Within vdW-DF2, InVO4 (Cmcm) is found to have an elastic constant C33 of 126 GPa, an elastic constant C44 of 41.8 GPa and an elastic constant C66 of 32.6 GPa.

iron disilicide (FeSi2) (Cmce) was studied in optB88-vdW, where its lattice constant a equals 9.930 Å, its lattice constant b equals 7.774 Å and its lattice constant c equals 7.837 Å. Experiment gives it a = 9.879, b = 7.801, c = 7.837 Å (polycrystal, 295 K, powder X-ray diffraction, on the paper's own axes).

Within rVV10, α-thorium dicarbide is found to have a volume of 16.1 Å³ per atom. Experimentally, it has a volume of 14.69 Å³/atom (diffraction).

Within LDA, B2 cesium iodide is found to have a lattice constant a of 4.402 Å. Measurements on it find a = 4.56 Å (CsCl type).

jeppeite (potassium hexatitanate) (on the r2SCAN structure) was studied in LAK, where its theoretical least direct gap equals 3.48 eV. In the lab, it shows a band gap of 3.5 eV (powder).

Within r2SCAN0, Na2In2GeSe6 (Cc) is found to have a lattice constant a of 12.676 Å, a lattice constant b of 8.250 Å, a lattice constant c of 12.885 Å and a cell angle β of 108.44 degrees.

orthorhombic ZnSb (Pbca) was studied in SCAN, where its elastic constant C33 equals 101 GPa, its elastic constant C44 equals 21.7 GPa and its elastic constant C66 equals 36.9 GPa.

Within rVV10, ZnTe (F-43m) is found to have an elastic constant C33 of 61.8 GPa, an elastic constant C44 of 28.7 GPa and an elastic constant C66 of 28.7 GPa. Measurements on it find a C44 of 31.2 GPa (cubic).

Within OFR2, rhodium triantimonide (RhSb3) (Im-3) is found to have a volume of 24.8 Å³ per atom. As measured, RhSb3 (Im-3) has a volume of 24.59 Å³/atom (diffraction).

Within HSE06, rock-salt chromium nitride (Fm-3m) is found to have a volume of 8.9 Å³ per atom. In experiments on it, the volume is 8.92 Å³/atom (diffraction).

Within HSEsol, copper (Cu) (Fm-3m) is found to have an elastic constant C33 of 182 GPa, an elastic constant C44 of 90.1 GPa and an elastic constant C66 of 90.1 GPa. Experimentally, Cu (Fm-3m) has a C44 of 75.8 GPa (fcc, single crystal, listed beside 0 K calculations) and a C66 of 75.2 GPa (single crystal).

Within HSE06+D3, CuRbSe3Zr (Cmcm) is found to have a lattice constant a of 3.837 Å, a lattice constant b of 14.706 Å and a lattice constant c of 10.059 Å. In experiments on CuRbSe3Zr (Cmcm), a = 3.895 Å (single crystal, 293 K, single-crystal X-ray diffraction, on the paper's own axes).

B15Na (Imma) was studied in optB88-vdW, where its formation energy equals -0.08 eV per atom.

alpha-magnesium hydride was studied in BLYP, where its formation energy equals -0.28 eV per atom. When it is measured, the formation enthalpy is -74.5 kJ/mol (rutile type, 298 K).

Within r2SCANh, BaO5Y2Zn (Pnma) is found to have a theoretical band gap of 4.53 eV.

Within HSE06+D3, AsCeRh (Pnma) is found to have a net magnetic moment of 0.00 μB per atom.

cobalt phosphorus trisulfide (CoPS3) (C2/m) was studied in vdW-DF3-opt2, where its lattice constant a equals 5.807 Å, its lattice constant b equals 10.004 Å, its lattice constant c equals 6.234 Å and its cell angle β equals 107.75 degrees. In experiments on it, a = 5.844, b = 10.127, c = 6.562 Å (monoclinic C2/m, diffraction, on the paper's own axes).

Within HSEsol, double perovskite strontium yttrium tantalate is found to have a static dielectric constant of 24.9. In the lab, Sr(Y0.5Ta0.5)O3 (alloy, perovskite) shows a static permittivity of 28 (ceramic, microwave frequency).

perovskite KCuF3 (I4/mcm) was studied in rev-vdW-DF2, where its lattice constant a equals 5.834 Å and its lattice constant c equals 7.897 Å. As measured, it has a = 5.857, c = 7.849 Å.

Within BEEF-vdW, with its ensemble's spread, Ru3Sn7 (Im-3m) is found to have a formation energy of -0.15 eV per atom.

Within r²SCAN, Mn3Sn (P63/mmc) is found to have an isotropic shear modulus of 41.9 GPa, an isotropic Young's modulus of 105 GPa and an isotropic Poisson's ratio of 0.256.

D023 hafnium trialuminide was studied in PBEsol, where its volume equals 16.8 Å³ per atom.

Within optB86b-vdW, rock-salt europium telluride (remark: the same as its TO mode, since it is a metal in this method) is found to have a LO phonon at Γ of 120 cm⁻¹. In the lab, EuTe (phase not stated) shows a zone-centre LO phonon of 145 cm⁻¹ (1.8 K, resonant Raman scattering).

chromium(II) orthosilicate (Cr2SiO4) (Fddd) was studied in SCAN, where its volume equals 10.8 Å³ per atom. Experiment gives it a volume of 10.89 Å³/atom (diffraction).

full-Heusler HfNi2Sn (Fm-3m) was studied in r2SCAN, corrected for spin-orbit coupling, where its formation energy equals -0.47 eV per atom.

Within r2SCAN+rVV10, Rb2In2(Te4O10)(TeO3)2 (P-1) is found to have a volume of 17.2 Å³ per atom. In the lab, Rb2In2(Te4O10)(TeO3)2 (P-1) shows a volume of 17.27 Å³/atom (298 K, diffraction).

alpha-bismuth niobate was studied in PBEsol, where its theoretical band gap equals 2.97 eV. In the lab, BiNbO4 (Pnna) shows an optical gap of 3.08 eV (at an unstated temperature, by diffuse reflectance, on a polycrystal).

Within r2SCANh, potassium metasilicate (K2SiO3) (P21/c) is found to have a theoretical band gap of 5.38 eV.

Within HSE06, Ag5IO6 (R-3c) (on the r2SCAN structure) is found to have a theoretical band gap of 1.10 eV. When it is measured, the band gap is 1.4 eV (optical).

Within PBEsol, rock-salt rubidium iodide (Fm-3m) is found to have a static dielectric constant of 5.3. Experimentally, it has a static permittivity of 4.55 (4.2 K).

β-lead fluoride was studied in r2SCAN+D3 (remark: without LO-TO splitting), where its highest zone-center phonon frequency equals 254 cm⁻¹. Experiment gives it a highest zone-centre phonon of 257 cm⁻¹ (300 K, Raman scattering).

Within r2SCANh, Ba2CuO6Te (C2/m) (on the r2SCAN structure) is found to have a theoretical band gap of 2.64 eV.